Calculated properties

Task: estimate the SCAN result for Na3As-type lithium phosphide.
Answer: volume 14.7 Å³/atom
In experiments on it, the volume is 14.63 Å³/atom (167 K, diffraction).

Q: What does DFT-r2SCAN give for Pd9CdIn2 (P-3m1)?
A: The volume is 16.0 Å³/atom.

Task: estimate the DFT (LDA) result for ordered In0.25Ga0.75N (P-4m2).
Answer: volume 12.3 Å³/atom

Task: estimate the DFT (LDA) result for KMg4Sb3 (R-3m).
Answer: volume 28.9 Å³/atom